HfSnS4 in No. 26, nanosheet, 3 monolayers by LDA => ionization energy 6.7 eV
ordered InAs0.5Sb0.5(110) in No. 26, 3.9 Å thick film by r2SCAN => ionization energy 5.1 eV
InSe, sheet by PBE0@PBE => ionization energy 6.7 eV
SnGeSTe in No. 6, nanosheet, 1 ML by r2SCAN (remark: doubtful) => ionization energy 4.8 eV
TlSe-type InGaTe2 in I4/mcm, (100) surface, 12.4 Å film by LDA => ionization energy 5.2 eV
YMoN3 in P21/m, (110) surface, 6.0 Å film by LDA => ionization energy 5.8 eV
Ga3Al2N2P3(010) in No. 8, 3.6 Å thick film by r2SCAN+D4 => ionization energy 6.1 eV
YBiO4(001) in No. 13, 5.4 Å thick film by HSE06 => ionization energy 8.3 eV
Rb2HOCl(010) in No. 11, 8.8 Å thick film by HSE06 => ionization energy 5.9 eV
PbCdZn2Se4(100) in No. 82, 12.2 Å thick film by HISS (remark: doubtful: the cells may differ in a second way, such as a distortion that only some of them made, so their differences needn't come from the stated change) => ionization energy 6.0 eV
Ca2ZrO4(100) in No. 55, 8.5 Å thick film by r2SCAN+D3(BJ)-ATM => ionization energy 5.9 eV
Cs2CdAsH in P21/m, (010) surface, 6.7 Å film by PBEsol => ionization energy 2.3 eV
Na6MgSn2 in C2/m, (001) surface, 9.2 Å film by r2SCAN+SOC => ionization energy 2.8 eV
Pb2CdS3 in Cmcm, (001) surface, 5.8 Å film by HSE12 => ionization energy 5.1 eV
NaLiZnO2(100) in No. 12, 15.8 Å thick film by LDA => ionization energy 4.3 eV
Ga3NAsSb(100) in No. 44, 11.2 Å thick film by r2SCAN => ionization energy 4.6 eV
AgInSe2(11-20) in No. 160, 8.6 Å thick film by r2SCAN+D3(BJ) => ionization energy 5.7 eV
GaCl in No. 12, nanosheet, 1 ML by r2SCAN+D3(BJ) => ionization energy 4.9 eV
InSb2S4F, Ge substituting for Sb (5-fold site) in a sheet, 1 in 8 by LDA (remark: doubtful) => ionization energy 5.4 eV
Zn6S5Te(100) in No. 5, 11.6 Å thick film by LDA => ionization energy 5.7 eV
ZnTa2O6 in Imm2, (100) surface, 8.4 Å film by r2SCAN => ionization energy 7.2 eV
HgHI in No. 1, nanosheet, 2 monolayers by r2SCAN+D3(BJ) => ionization energy 6.4 eV
Sb3AsSe6 in P21/m, sheet, 1 layer by r2SCAN+D4 => ionization energy 5.1 eV
CsGaBr4(100) in No. 62, 12.2 Å thick film by r2SCAN => ionization energy 7.0 eV
MgLa2O4(110) in No. 64, 10.0 Å thick film by LDA => ionization energy 5.0 eV
ScPdP(001) in No. 62, 3.7 Å thick film by PBEsol => ionization energy 3.9 eV
GeSi2 in Pmna, (001) surface, 8.3 Å film, hydrogen-capped by N12 => ionization energy 4.6 eV
CuBiSF2(100) in No. 63, 3.8 Å thick film by PBEsol => ionization energy 5.7 eV
ZrTaN3(001) in No. 62, 12.0 Å thick film by HSE06 => ionization energy 5.6 eV
InGa3Te2Se2 in No. 8, nanosheet, 1 ML by MS0 (remark: doubtful) => ionization energy 5.4 eV
RbCaSb(100) in No. 129, 16.0 Å thick film by LAK => ionization energy 3.6 eV
BaCuSeF(100) in No. 129, 6.2 Å thick film by HISS+SOC => ionization energy 4.1 eV; vs experiment: BaCuSeF (P4/nmm): ionisation energy 5.17 eV (film, XPS/UPS)